Computed values

At the PBEsol+U level, the neutral oxygen vacancy (next to 1 Li and 3 Mn) in Li2Mn3NbO8 (C2/m) (28-atom cell) (remark: doubtful: the moment doesn't fit the electron count, so bands are partly filled on this k-mesh) shows a net spin magnetization integrated over the cell of 7.332 μB and a highest spin magnetic moment among all atomic sites of 4.461 μB.

According to PET-OMAD-S (machine-learned potential), Na2CrO4 (Cmcm) has a volume per atom of 13.8 Å^3/atom. When it is measured, the volume is 13.84 Å³/atom (diffraction).

According to r²SCAN+rVV10, Y2TiNiO6 (P21/c) (remark: doubtful: it includes the strain energy of another functional's geometry) has an enthalpy of mixing ΔH_mix from the Pnma end members YTiO3 and YNiO3 of -199.1 meV per atom.

According to GGA-PBEsol, the (100) surface plane of Cu2NI (C2) (9.4 Å film) (remark: doubtful: the average over energy may be far from the value at the Fermi level itself, and can even change the other way) has a density of electronic states g(E) within roughly 0.2 eV on either side of the Fermi level of 0.364 states/eV per atom.